TiMoSi2 (space group No. 11)
functional: PBEsol
mean density of states in a window of roughly ±0.2 eV centred on EF: 0.547 states/eV per atom

TaVO5 (010) surface (space group No. 11), d_slab = 9.3 Å
functional: PBEsol
surface energy σ: 0.73 J/m^2

Mo2S3Se (space group P3m1), neutral S vacancy (site 2 of 3), 24-atom cell, from the pure elements
functional: LAK
remark: doubtful: it includes the strain energy of another functional's geometry
defect formation enthalpy ΔHf: 2.69 eV

TaSiC2 (11-20) surface (space group No. 160), d_slab = 9.6 Å
functional: rev-vdW-DF2
work function: 4.28 eV

cesium triiodide (CsI3) (space group No. 62), (010) surface, d_slab = 17.0 Å
functional: LDA
remark: doubtful: it includes the strain energy of another functional's geometry
surface energy σ: 0.12 J/m^2

ordered Ga0.5Al0.5P0.5Sb0.5 (space group No. 160), S_P, 1 in every 7 substituted
functional: SevenNet-l3i5+D3(BJ) (machine-learned potential)
substitution energy E_sub: -0.26 eV

iron (Fe) (space group No. 225), (111) surface, d_slab = 15.7 Å
functional: PET-OMat-S (machine-learned potential)
surface energy σ: 2.49 J/m^2
experimental value: Fe (Im-3m): mean surface energy = 2.1 J/m² (generally measured just below the melting point)

wurtzite zinc telluride, Mn_Zn, 1 in every 18 substituted
functional: HSE06
calculated largest Eg near the Fermi energy: 2.240 eV
calculated HOMO-LUMO gap: 2.240 eV
total magnetization of the cell: 5 Bohr magnetons
largest local magnetic moment (spin contribution): 4.391 Bohr magnetons
experimental value: ZnTe (P63mc): band gap = 2.3 eV (nanostructure, micro-photoluminescence of single nanowires at room temperature)

ScGaAl2O6 (space group Cm), neutral Al vacancy (site 2 of 2), 30-atom cell
functional: r2SCAN
total magnetization of the cell: 3 Bohr magnetons
largest local magnetic moment (spin contribution): 0.717 Bohr magnetons

Al4P3N (space group No. 215)
functional: PBE
formation energy: -0.69 eV atom⁻¹

ordered CoNiGe0.5Si1.5 (space group No. 6)
functional: GFN1-xTB (tight binding)
modulus of rigidity (Hill average): 54.55 GPa
E_Hill: 143.9 GPa
highest zone-center phonon frequency of the computed cell: 395.0 cm^-1
ν_VRH: 0.319
longitudinal sound speed in the polycrystalline material: 5.688 km/s
vt (polycrystal): 2.932 km/s

YB2C2 (space group C2/m), neutral H interstitial, 30-atom cell
functional: PBE
mean density of states in a window of roughly ±0.4 eV centred on EF: 0.149 states/eV per atom

ordered Hf0.5Zr0.5Si (space group No. 11)
functional: WC
remark: doubtful: it includes the strain energy of another functional's geometry
formation energy: -0.95 eV atom⁻¹

Mg4Zn2S3Te3 (space group Cm)
functional: PBEsol
remark: doubtful
static relative permittivity: 8.9

ordered In0.4Ga0.4Al0.2As (010) surface (space group No. 8), d_slab = 6.2 Å
functional: SCAN
calculated energy gap: 0.55 eV

ordered InP0.5Sb0.5 (11-20) surface (space group No. 156), d_slab = 4.4 Å
functional: PBE+D3
remark: doubtful: it includes the strain energy of another functional's geometry
surface energy σ: 0.42 J/m^2

PtPd, slab model of the (100) surface, ~9 Å slab cut parallel to {111} of the cubic parent structure, with Ni occupying the outermost Pd sites
functional: PBE
mean density of states in a window of roughly ±0.2 eV centred on EF: 1.833 states/eV per atom
spin polarisation near the Fermi level: -52.63 %
largest local magnetic moment (spin contribution): 0.964 Bohr magnetons

phoenicochroite (CrPb2O5), H_i⁰, calculated in a cell of 32 atoms
functional: PBEsol
remark: doubtful: it relaxed to a cell whose proportions differ from the given one's by over 8%
total magnetization of the cell: 1 Bohr magnetons
largest local magnetic moment (spin contribution): 0.579 Bohr magnetons

Ge3C (11-20) surface (space group No. 156), d_slab = 5.5 Å
functional: LDA
remark: doubtful: it includes the strain energy of another functional's geometry
surface energy σ: 0.59 J/m^2

NiCo2S4 (space group Fd-3m), P substituting for S, 12.5% P
functional: PBEsol
mean density of states in a window of roughly ±0.4 eV centred on EF: 0.557 states/eV per atom

La3Sn4 (space group No. 11)
functional: PBE
mean density of states in a window of roughly ±0.4 eV centred on EF: 0.525 states/eV per atom

AlB3N4 (space group No. 215)
functional: MACE-MPA-0 (machine-learned potential)
enthalpy of mixing ΔH_mix from the F-43m end members BN and AlN: 297.0 meV per atom

ordered Mg0.25Cd0.75O (space group No. 221)
functional: revTPSS
remark: doubtful: it includes the strain energy of another functional's geometry
formation energy: -1.39 eV atom⁻¹

BaSr2Sn3O9 (space group No. 164)
functional: r2SCAN
conduction-band effective mass: 0.22 mₑ